At the DFT-HSE06 level, tetragonal ZrNbTi2V2Ru2 (P-4m2) shows a total magnetic moment per atom of 0.00 μB per atom.
According to DFT-r2SCAN, orthorhombic TaSiC2 (Pmm2) has a N(E) within ~0.2 eV of EF of 0.303 states/eV per atom and an average electron speed at the Fermi level of 4.167 10⁵ m/s.
At the PBE+U level, orthorhombic Co5TlF12 (Cmmm) shows an enthalpy of formation of -2.27 eV/atom.
At the DFT-r2SCAN level, rhombohedral double perovskite Ba2BiTaO6 (3 GPa) shows a cell volume per atom of 15.5 Å³ per atom.
At the PBE0 level, orthorhombic SeO2 (selenium(IV) oxide) (Pmc2_1) (+1.5% equibiaxial strain in (100)) shows a computed smallest direct gap of 6.270 eV and a median ħω of optical transitions of 9.540 eV.
According to MS-PBEl, cubic V4Fe7RhSi4 (P-43m) (remark: doubtful: it includes the strain energy of another functional's geometry) has an enthalpy of formation of -0.48 eV/atom.
At the PBEsol+DMFT level, trigonal Ta2WVTe8 (P3m1) shows a highest long-lived on-site d-electron moment in the paramagnetic (PM) phase of 0.849 Bohr magnetons, a maximum equal-time d-shell moment of 2.043 Bohr magnetons and a quasiparticle mass renormalization of 1.348.
According to DFT-PBEsol, tetragonal Ti4AgAl5 (P4/mmm) has a cell volume per atom of 15.8 Å³ per atom.
According to DFT-r2SCAN, tetragonal CeCoNiBi2 (P4/nmm) (remark: doubtful) has a N(E) within ~0.2 eV of EF of 1.004 states/eV per atom, a spin polarisation near the Fermi level of 50.76 % and a largest local spin magnetic moment μ_spin of 0.966 Bohr magnetons.
According to rVV10, CO2-III (Cmce) (remark: doubtful: two programs disagree under rVV10) has a cell volume per atom of 13.7 Å³ per atom. In experiments on CO2 (Pa-3), the volume is 14.82 Å³/atom (150 K, diffraction).
According to PET-OMAD-S (machine-learned potential), lacunar spinel V4GaS8 (F-43m) has a cell volume per atom of 16.6 Å³ per atom. As measured, V4GaS8 (F-43m) has a volume of 17.34 Å³/atom (diffraction).
At the DFT-HSE06 level, LaCoGaSi (Cmcm) shows an enthalpy of formation of -0.52 eV/atom.
At the mBJ level, orthorhombic Ba4YAsO8 (Cmmm) shows a computed bandgap energy of 4.79 eV.
According to TM, orthorhombic CrNi3 (Pmmn) has a N(E) within ~0.2 eV of EF of 1.064 states/eV per atom, a spin polarisation near the Fermi level of 25.02 % and a largest local spin magnetic moment μ_spin of 0.934 Bohr magnetons.
According to DFT-HSE06, orthorhombic Ta9Cu (Cmmm) has a N(E) within ~0.2 eV of EF of 0.852 states/eV per atom.
According to DFT-PBEsol, orthorhombic Hf4NbWN6 (Amm2) has an elastic Debye temperature θD of 533.6 K.